First-principles data

With TPSS, we obtain for tetragonal LaVO4 [I41/amd] (at 3 GPa) an average volume per atom of 15.1 Å³ per atom. When LaVO4 (P21/c) at ambient pressure is measured, the volume is 13.90 Å³/atom (293 K, diffraction).

With DFT-LDA, we obtain for H$_6$LuRh [R$\bar{3}$m] an average volume per atom of 7.4 Å³ per atom.

With GGA-PBEsol, we obtain for LiAlGe [F-43m] an average volume per atom of 17.6 Å³ per atom. Experimentally, LiAlGe (F-43m) has a volume of 17.81 Å³/atom (293 K, diffraction).

Calculations on rhombohedral aluminum carbide (under biaxial strain of +0.75% in the (11$\bar{2}$0) plane) with r²SCAN yield an average volume per atom of 11.6 Å³ per atom. As measured, unstrained Al4C3 (R-3m) has a volume of 11.42 Å³/atom (diffraction).

With MACE-MPA-0 (machine-learned potential), we obtain for I$_4$MnRb$_2$ [I4/mmm] (under biaxial strain of -1.5% in the (001) plane) an average volume per atom of 44.1 Å³ per atom.

With r²SCAN, we obtain for BIn$_2$P$_3$ [I$\bar{4}$m2] (+1.5% uniaxial deformation along [001]) an average volume per atom of 20.5 Å³ per atom.

Calculations on ordered Hg$_{0.5}$Cd$_{0.5}$C$_2$N$_2$S$_2$ [I$\bar{4}$] (+3% uniaxial deformation along [100]) with r²SCAN yield an average volume per atom of 20.6 Å³ per atom.

Calculations on LaNNiO [Pmmm] with HSE03 yield an average volume per atom of 13.0 Å³ per atom.

With mBEEF, we obtain for HfPd$_2$Pt [P4/mmm] an average volume per atom of 15.4 Å³ per atom.

Calculations on CuNiRuTa [Pmmm] with HSE yield an average volume per atom of 13.2 Å³ per atom.

Calculations on As$_4$Hf$_3$ [I$\bar{4}$3d] with PET-OMat-S (machine-learned potential) yield an average volume per atom of 19.3 Å³ per atom.

Calculations on γ-indium monoselenide with PET-OMat-S+D3(BJ) (machine-learned potential) yield an average volume per atom of 29.3 Å³ per atom.